Calculated properties

| Formula | Symmetry | System | Theory | Mean atomic volume [Å³/atom] | measured |
|---|---|---|---|---|---|
| rhombohedral S1 Te1 Zn2 | R3m | -0.8% biaxial strain in the (0001) plane | DFT-PBEsol | 23.2 | - |
| trigonal magnesium zinc oxide (MgZnO2) | P3m1 | - | PBEsol+D3(BJ) | 11.6 | - |
| trigonal magnesium cadmium zinc oxide (MgCd3Zn2O6) | P3m1 | P3m1 order with 25% unlike pairs | DFT-PBE | 14.6 | - |
| trigonal Mo1 S3 Te1 V1 | P3m1 | +2.4% biaxial strain in the (0001) plane | PBE+D3(BJ) | 19.0 | - |
| hexagonal tin germanide (SnGe3) | P6_3mc | -1% biaxial strain in the (0001) plane | DFT-r2SCAN | 25.4 | - |
| tetragonal TiMo intermetallic | P4/mmm | - | revTPSS | 16.0 | - |
| orthorhombic O6 Pb1 Sn1 Sr1 Ti1 | Pmm2 | - | DFT-r2SCAN | 13.0 | - |
| hexagonal Co3Fe intermetallic | P-6m2 | - | EAM (force field) | 11.2 | - |
| hexagonal Ca1 Cl1 F1 | P6_3/mmc | +0.75% uniaxial strain along [1-100] | DFT-PBE | 18.7 | unstrained Ca1 Cl1 F1 (P4/nmm): volume = 17.23 Å³/atom (diffraction) |
| ScYN2 | P4/mmm | - | RPBE | 13.4 | - |
| hexagonal strontium copper nitride (SrCuN) | P6_3/mmc | - | vdW-DF2 | 16.8 | SrCuN (Pnma): volume = 17.92 Å³/atom (diffraction) |
| orthorhombic potassium sulfide (K2S3) | Cmc2_1 | -3% biaxial strain in the (001) plane | DFT-PBEsol | 25.3 | unstrained K2S3 (Cmc21): volume = 27.08 Å³/atom (diffraction) |
| trigonal Hg1 Se3 Te3 Zn5 | P3m1 | - | r2SCAN+rVV10 | 26.2 | - |
| TaMoCo4 | F-43m | - | EAM (force field) | 13.0 | - |
| rhombohedral KNbO3 | R3m | - | PET-OMAD-S (machine-learned potential) | 12.9 | KNbO3 (P4mm): volume = 12.98 Å³/atom (diffraction) |
| Al2NP | P3m1 | -1.2% biaxial strain in the (10-10) plane | SCAN | 14.6 | - |
| monoclinic zirconium tin platinum selenide (ZrSn2PtSe8) | C2/m | - | DFT-r2SCAN | 26.2 | - |
| beta-AgLi | Pm-3m | - | DFT-PBEsol | 15.2 | volume = 15.90 Å³/atom (diffraction) |
| rhombohedral As1 In5 P3 Sb1 | R3m | - | PET-OMAD-S (machine-learned potential) | 27.6 | - |
| Rb2CdFeF6 | P4/mmm | - | PBE+U | 16.8 | - |
| trigonal strontium cadmium phosphide (SrCd2P2) | P-3m1 | - | SevenNet-0 (machine-learned potential) | 24.5 | - |
| Mg2ZrO4 | Imma | +2% uniaxial strain along [010] | rigid-ion Morse (force field) | 12.1 | - |
| hexagonal titanium oxide (TiO2) | P6_222 | - | revPBE | 20.1 | TiO2 (P42/mnm): volume = 10.41 Å³/atom (diffraction) |
| monoclinic indium aluminum arsenide (In4AlAs5) | Cm | -1.5% uniaxial strain along [010] | PET-OMAD-S (machine-learned potential) | 26.9 | - |